Calculated properties

According to PET-OMat-S (machine-learned potential), rock-salt cadmium telluride [#225] has a volume of 28.9 Å³ per atom. When CdTe (F-43m) is measured, the volume is 34.01 Å³/atom (diffraction).

At the MACE-MPA-0 (machine-learned potential) level, Nb$_3$Cr$_2$N$_5$ [#12] ((100)-plane biaxial strain: +2.4%) shows a volume of 10.6 Å³ per atom.

According to PBEsol, Co$_4$GeSi$_3$ [#146] has a volume of 10.9 Å³ per atom.

At the PBE+D3(BJ) level, AsSbSeTe2 [Cm] shows a volume of 27.5 Å³ per atom.

At the optB86b-vdW level, Ti$_4$W$_2$AlSn [#166] shows a volume of 16.3 Å³ per atom.

According to SevenNet-l3i5 (machine-learned potential), Cr$_3$GaB$_4$ [#47] ((001)-plane biaxial strain: +1.2%) has a volume of 9.0 Å³ per atom.

According to PBEsol, Mo$_4$FeNiB$_4$ [#12] has a volume of 10.1 Å³ per atom.

At the MACE-MPA-0 (machine-learned potential) level, RuCo$_4$Cu [#12] shows a volume of 11.7 Å³ per atom.

At the PBE level, AgCu$_4$PdSn$_2$ [#160] shows a volume of 16.0 Å³ per atom.

According to PBEsol, fcc cobalt (AFM, alternating (111) planes) has a volume of 9.8 Å³ per atom. As measured, Co (Fm-3m) has a volume of 11.13 Å³/atom (291 K, diffraction).

At the PBE level, Cs$_2$SnCl$_3$I$_3$ [#160] shows a volume of 41.5 Å³ per atom.

According to LDA, TiSi$_2$C$_3$ [#156] ((0001)-plane biaxial strain: -0.75%) has a volume of 10.9 Å³ per atom.